InAlAs2 in P3m1, (11-20) surface, 10.4 Å film by r²SCAN → theoretical band gap 1.5 eV
HfLa2BaO6, (001)-oriented film, roughly 9 angstroms thick, using the ordered phase's crystallographic axes, outermost lanthanum atoms replaced by bismuth by HSE06@PBE → theoretical band gap 4.2 eV
α-tin(II) selenide, atomically thin sheet, number of layers: 4 by HSE (remark: doubtful: the step to a band edge, which was taken from another method's bands, may not hold here) → theoretical band gap 1.2 eV; vs experimental value: SnSe (alpha phase, Pnma): band gap = 1.4 eV (few layers, film, 6 layers, 4.2 K, scanning tunneling spectroscopy)
GeSc2Te4 in I-4m2 by HSE → theoretical band gap 0.7 eV
sudburyite (palladium monoantimonide), (11-20) surface, film 8.1 angstroms in thickness by GGA-PBE → theoretical band gap 0.0 eV; vs experimental value: bulk PdSb (B8_1, P63/mmc): band gap = 0 eV (a metal, no gap)
(11-20) Al4GaP3Sb2 surface in R3m, film 8.1 angstroms in thickness by GGA-PBE → theoretical band gap 0.9 eV
GeSi5 in Imm2 by PBE+D2 → theoretical band gap 0.6 eV
MgGeO3 in C2/m, (100) surface, 12.4 Å film by revPBE → theoretical band gap 3.1 eV; vs experimental value: bulk MgGeO3 (Pbca): optical gap = 5.68 eV (polycrystal, 295 K, diffuse reflectance)
LaYO3 (lanthanum yttriate) in P3m1, (11-20) surface, film 5.7 angstroms in thickness by PBE0@PBE → theoretical band gap 4.5 eV
SrO, (001) film, about 13 Å thick by HSE03 → theoretical band gap 3.3 eV
VTaTe8 in P422 by GGA-PBEsol → theoretical band gap 0.0 eV
2H-WSSe in P6_3mc, atomically thin sheet, number of layers: 3 by LDA → theoretical band gap 0.4 eV; vs experimental value: WSSe (P3m1): optical gap = 1.89 eV (film, 1 layer, 4 K, reflectance contrast and photoluminescence)
TiSiO4 in Cmmm by WC → theoretical band gap 1.1 eV
Mg5Au in R32, (10-10) surface, 7.7 Å film by LDA → theoretical band gap 0.0 eV
Janus SnSSe in P3m1, sheet, 3 layers by PBEsol+D3(BJ)+SOC → theoretical band gap 0.5 eV; vs experimental value: SnSSe (alloy, P-3m1): band gap = 1.59 eV (nanostructure, diffuse reflectance)
AlGaS3 in C2/m by HSE06@PBE → theoretical band gap 2.3 eV
CoCu2 in I4/mmm, (001) surface, 16.8 Å film by GGA-PBE → theoretical band gap 0.0 eV
La2Y2Sc3AlO12 in P-4 by GGA-PBEsol → theoretical band gap 3.3 eV
Mg2SnO4 in Pbam, (100) surface, 7.8 Å film by r²SCAN → theoretical band gap 2.3 eV
B2 MoW in Pm-3m by RPBE → theoretical band gap 0.0 eV
Ga2Ag2ZrSr in Imm2 by r²SCAN → theoretical band gap 0.0 eV
HfPtSi in Pnma, (010) surface, 7.7 Å film by LDA → theoretical band gap 0.0 eV
TlIn2P3 in P3m1, (11-20) surface, 4.2 Å film by GGA-PBE → theoretical band gap 1.7 eV
(10-10) Ni2CoSi6 surface in P-3m1, film 9.9 angstroms in thickness by GGA-PBE → theoretical band gap 0.0 eV
(100) Al2GaP3 surface in Imm2, film 3.9 angstroms in thickness by GGA-PBEsol → theoretical band gap 2.1 eV
(110) rutile germanium oxide surface in P4_2/mnm, film 12.5 angstroms in thickness by GGA-PBE → theoretical band gap 1.7 eV; vs experimental value: bulk GeO2 (rutile, P42/mnm): optical gap = 5.35 eV (direct-allowed transition)
GeSiO3 in R-3, atomically thin sheet, layer count 1 by GLLB-SC → theoretical band gap 7.2 eV
perovskite BaZrS3 in Pnma by GGA-PBE → theoretical band gap 0.9 eV; vs experimental value: band gap = 1.78 eV (powder, diffuse reflectance)
(010) Sb4Se3Te3 surface in C2/m, film 4.1 angstroms in thickness by GGA-PBEsol → theoretical band gap 1.3 eV; vs experimental value: bulk Sb2Se1.5Te1.5 (alloy): optical gap = 0.09 eV (optical properties)
wurtzite GaN in P63mc, (10-10) surface, 5.6 Å film by HSE06@PBE → theoretical band gap 2.9 eV; vs experimental value: bulk GaN (wurtzite, P63mc): band gap = 3.4 eV (at Γ)
(100) GeSiO4 surface in Cmmm, film 9.1 angstroms in thickness by HSE06@PBE → theoretical band gap 4.6 eV
(100) tetragonal hafnium dioxide surface, film 3.6 angstroms in thickness by HSE06@PBE → theoretical band gap 5.7 eV; vs experimental value: bulk HfO2 (phase not stated): band gap = 6.0 eV